Calculated properties

DFT-PBEsol gives CuZr in Pm-3m (-1.5% biaxial strain in the (111) plane) a V/N of 16.6 Å³ per atom.

MACE-MPA-0 (machine-learned potential) predicts that MnNi2In in Fm-3m has a V/N of 14.0 Å³ per atom. In experiments on it, the volume is 13.96 Å³/atom (diffraction).

PET-MAD-S 1.6 (machine-learned potential) gives rhombohedral LuInGa2O6 in R3 (+1.6% biaxial strain in the (0001) plane) a V/N of 11.5 Å³ per atom.

DFT-r2SCAN gives tetragonal PbZn2Ge2 in I4/mmm a formation enthalpy of 0.15 eV per atom.

DFT-PBEsol gives Li2TaNbO6 in R3 (+2% biaxial strain in the (0001) plane, other dimensions held) a m_e* of 1.22 m_0.

SevenNet-l3i5 (machine-learned potential) gives tetragonal Nb4VN5 in I4/m (remark: without LO-TO splitting) a highest-frequency Γ mode without LO–TO splitting of 559 cm^-1.

DFT-PBEsol predicts that TaSiC2 in P-4m2 has a formation enthalpy of 0.23 eV per atom.

DFT-PBEsol predicts that cubic Nb3Rh in Pm-3n has an a of 5.105 Å, a mass per unit volume of 9.524 g/cm³, an average nearest-neighbor distance of 2.628 Å, a shortest center-to-vertex distance in the Nb coordination polyhedron of 2.553 Å and a d_max from Nb to its first coordination shell of 3.126 Å. Experiment gives Nb3Rh (Pm-3n) a = 5.12 Å (A15).

DFT (LDA) gives orthorhombic ordered Sn0.5Ge0.5Se0.5Te0.5 in Pmm2 (+1.5% biaxial strain in the (001) plane) a strain energy E_s of 4.027 meV atom⁻¹ and a mean in-plane stress σ_∥ (positive = tensile) of 1.565 GPa.

SCAN gives orthorhombic ordered Hf0.5Zr0.5GeO4 in C222 a computed energy band gap of 3.23 eV.

DFT-r2SCAN gives full-Heusler LiIrGa2 an a of 6.030 Å, a mass per unit volume of 10.26 g/cm³, an average nearest-neighbor distance of 2.611 Å, a shortest center-to-vertex distance in the Ga coordination polyhedron of 2.611 Å and a d_max from Ga to its first coordination shell of 2.611 Å. When it is measured, a = 6.032 Å (295 K, powder X-ray diffraction).

SevenNet-l3i5 (machine-learned potential) predicts that hexagonal ordered MnP0.5As0.5 in P-6m2 has a V/N of 14.6 Å³ per atom.

DFT-PBEsol predicts that Si3C2Ge in P3m1 (at 8 GPa) has a volume strain ε_V of -4.248 %.

revPBE predicts that orthorhombic FeGeSSe in Pmc21 (remark: not the ground state) has an electronic density of states near the Fermi level (within about 0.4 eV) of 0.806 states/eV per atom, a DOS spin polarization near E_F of -64.19 % and a highest spin magnetic moment among all atomic sites of 3.101 Bohr magnetons.

DFT (LDA) predicts that orthorhombic GaAlNP in Pmm2 (remark: doubtful) has an electronic density of states near the Fermi level (within about 0.2 eV) of 0.040 states/eV per atom.

DFT-r2SCAN predicts that orthorhombic SnPN3 in Amm2 (remark: without LO-TO splitting) has a highest-frequency Γ mode without LO–TO splitting of 1098 cm^-1.

PET-OMat-S (machine-learned potential) gives rhombohedral CdCu3SnSiO8 in R3m (-3% biaxial strain in the (0001) plane) a V/N of 11.4 Å³ per atom.

MACE-MPA-0 (machine-learned potential) predicts that orthorhombic Pb3HfNb2O9 in Cmmm (-3% biaxial strain in the (001) plane) has a strain energy E_s of 26.53 meV atom⁻¹ and a mean in-plane stress σ_∥ (positive = tensile) of -10.75 GPa.

DFT-PBEsol predicts that rhombohedral Al4Hf3C6 in R-3m (-0.75% biaxial strain in the (0001) plane) has a computed energy band gap of 0.00 eV.

DFT-r2SCAN gives hexagonal Ni2Si an electronic density of states near the Fermi level (within about 0.2 eV) of 0.534 states/eV per atom.

PBE+D3(BJ) gives monoclinic BiSbSeTe2 in Cm (-1% biaxial strain in the (001) plane) a V/N of 30.5 Å³ per atom.

PBE0 predicts that wurtzite HgTe (on the lattice of CdTe) (remark: doubtful: the k-mesh, or the interpolation on it, may be too coarse) has a computed lowest direct bandgap of 0.615 eV. Experimentally, unstrained HgTe (F-43m) has a band gap of 0.0 eV (300 K).

DFT-PBE gives trigonal Ti3Pt3Ge2Si in P3m1 (+1% biaxial strain in the (0001) plane) a perpendicular strain ε_⊥ along the (0001) normal of -0.734 %.

PW91 predicts that a sheet of PbBrI (remark: doubtful) has an electron affinity χ of 3.71 eV.

PBE+D3(BJ) gives trigonal Zn2PI in P3m1 (remark: without LO-TO splitting) a highest-frequency Γ mode without LO–TO splitting of 351 cm^-1.

DFT (LDA) predicts that trigonal PbSiGe2 in P3m1 has an electronic density of states near the Fermi level (within about 0.4 eV) of 0.168 states/eV per atom.

DFT-PBEsol predicts that orthorhombic NbWO4 in Cmmm has a V/N of 11.3 Å³ per atom.

revPBE gives monoclinic Ga3PAs2 in Cc a total energy with respect to the Imm2-ordered phase of -0.477 meV atom⁻¹.

DFT-PBEsol predicts that trigonal CrTiNbN3 in P3m1 (-2% biaxial strain in the (11-20) plane) has a perpendicular strain ε_⊥ along the (11-20) normal of 1.477 %.

DFT-PBEsol predicts that LiCuGa2S4 in C2 has an a of 7.602 Å, a c-axis length of 5.376 Å, a mass per unit volume of 3.723 g/cm³ and an average nearest-neighbor distance of 2.294 Å.

PBE+D3(BJ) predicts that trigonal Mo3SnS5Se3 in P3m1 (-1% uniaxial strain along [11-20]) has an average transverse strain of 0.198 %.

DFT-PBE predicts that TiVSi4 in Amm2 (on the lattice of TiNbSi4) has an electronic density of states near the Fermi level (within about 0.2 eV) of 0.581 states/eV per atom.